C18H18N8Pd (P-1): theory against experiment

### Volume
| source | value | notes |
|---|---|---|
| r2SCAN+rVV10 | 9.09 Å³/atom | calculated |
| measured | 9.71 Å³/atom | 293 K, diffraction |